* Al₅NiY (P4/mmm): r2SCAN V/N 17.2 A^3/atom
* MgPt₂Y (Fm3̄m): r2SCAN V/N 18.7 A^3/atom
* Co₄Fe₆NiPd (C2/m): PBEsol V/N 11.4 A^3/atom
* Cd₂CuGaSe₄ (I4̄): SevenNet-l3i5 (machine-learned potential) V/N 26.1 A^3/atom
* MoO₁₂W₃ (Pm), -0.8% biaxial strain in the (001) plane: PET-MAD-S 1.6 (machine-learned potential) V/N 13.9 A^3/atom
* AgTeTl (Pnma): r2SCAN+rVV10 V/N 27.7 A^3/atom; vs experiment: volume = 27.63 Å³/atom (diffraction)
* Sr2Mg2PdPtSi4 (C222), +2.25% biaxial strain in the (100) plane: r2SCAN V/N 20.2 A^3/atom
* BeSe (P4₂/mnm): SCAN V/N 17.9 A^3/atom
* AgBrCl (P2₁/m), -1% uniaxial strain along [010]: vdW-DF-C09 V/N 24.6 A^3/atom
* In2PBi (I-42d): WC V/N 31.5 A^3/atom
* CdMgS₃Zn (P3m1), -3.6% biaxial strain in the (0001) plane: r2SCAN V/N 21.4 A^3/atom
* Hf₂S₂SeTe (P3m1): BEEF-vdW V/N 27.0 A^3/atom